Computed values

## tetragonal V3C2F in P-4m2, tetragonal, biaxially strained by -2.4% in the (001) plane
PET-OMat-S (machine-learned potential) results
cell volume per atom: 10.6 Å³/atom

## tetragonal SrCdSbF in P4/nmm, tetragonal
SevenNet-l3i5 (machine-learned potential) results
cell volume per atom: 24.5 Å³/atom

## tetragonal HfO2, at a pressure of 7.5 GPa
PET-OMAD-S (machine-learned potential) results
cell volume per atom: 10.5 Å³/atom
lab value: HfO2 (P21/c) at ambient pressure: volume 11.53 Å³/atom (diffraction)

## trigonal Ga4Te2SeS in P3m1, trigonal, biaxially strained by +1.2% in the (0001) plane
LDA results
cell volume per atom: 26.0 Å³/atom

## tetragonal Al4P3As in I-42m, tetragonal, biaxially strained by -1% in the (001) plane
LDA results
cell volume per atom: 20.3 Å³/atom

## wurtzite MgTe, biaxially strained by -1.2% in the (0001) plane
LDA results
cell volume per atom: 32.5 Å³/atom
lab value: unstrained MgTe (P63mc): volume 32.42 Å³/atom (diffraction)

## triclinic CdSnSiGeO7 in P1, triclinic, biaxially strained by -1% in the (001) plane
PBE results
cell volume per atom: 12.8 Å³/atom

## Mg3CdZn2O6 in P3m1
MACE-MPA-0+D3(BJ) (machine-learned potential) results
cell volume per atom: 12.6 Å³/atom

## orthorhombic Na3VAs2Cl2 in Fmm2, orthorhombic, at a pressure of 0.5 GPa
SCAN results
cell volume per atom: 23.7 Å³/atom

## tetragonal BaZrO2Se in P4/mmm, tetragonal
PBEsol results
cell volume per atom: 19.3 Å³/atom

## SnSe2O6 in Pa-3, +0.75% uniaxial strain along [001]
PET-MAD-S 1.6 (machine-learned potential) results
cell volume per atom: 15.4 Å³/atom

## orthorhombic CdSe in Cmcm, orthorhombic
LDA results
cell volume per atom: 23.7 Å³/atom
lab value: CdSe (P63mc): volume 28.05 Å³/atom (diffraction)

## orthorhombic WMo3S8 in Pmm2, orthorhombic, biaxially strained by -1.2% in the (010) plane
PET-OMat-S+D3(BJ) (machine-learned potential) results
cell volume per atom: 17.2 Å³/atom

## tetragonal La2RuAlO6 in P4/mmm, tetragonal
CHGNet 0.3.0 (machine-learned potential) results
cell volume per atom: 11.9 Å³/atom

## orthorhombic BaCo2CN in Fmmm, orthorhombic, biaxially strained by -1.5% in the (001) plane
PBE results
cell volume per atom: 17.0 Å³/atom

## rhombohedral InAl3O6 in R-3, rhombohedral, 12% unlike-species pairs, R-3 ordering
PBE results
cell volume per atom: 9.8 Å³/atom